crystal  space group  case  method  ionization potential [eV]  expt.
cubic BAs  F-43m  (110) surface, 16.9 Å film  DFT-r2SCAN  5.27  -
Sn2TeSe6  -  neutral antisite Te on the Sn sublattice (TeSn) in a sheet, 27-atom cell  DFT-PBEsol  5.58  -
KLiTlSb  R3m, #160  (11-20) face, 4.7 Å film  DFT (LDA)  3.90  -
Ba2CoN2  -  thin film exposing the (001) face, about 13 Å thick (on the ordered crystal's own axes)  DFT-HSE06  1.78  -
SrSn2Te3  P-3m1, #164  (11-20) face, 9.0 Å film  HISS  4.73  -
KAsF6 (potassium hexafluoroarsenate(V))  R-3m, #166  (11-20) face, 3.7 Å film  DFT-r2SCAN  9.87  -
YBiO4  C2/c  (010) surface, 11.0 Å film  vdW-DF3-opt2  7.30  -
MgPb3S3Se  Cm  (010) surface, 4.1 Å film  DFT-r2SCAN  5.22  -
Sn4GeTe5  I4, #79  (1 0 0) face, 9.8 Å film  DFT-PBEsol  4.36  -
Cd2ZnSeTe2  I-4m2, #119  (1 0 0) face, 4.4 Å film  TASK  5.60  -
KAcSeTe  R3m, #160  (11-20) face, 7.0 Å film  DFT-HSE06  4.51  -
GeSe  R-3m  sheet, 2 layers  DFT (LDA)  4.58  GeSe (orthorhombic (GeS-type, Pnma)): ionisation energy = 5.47 eV (photoemission)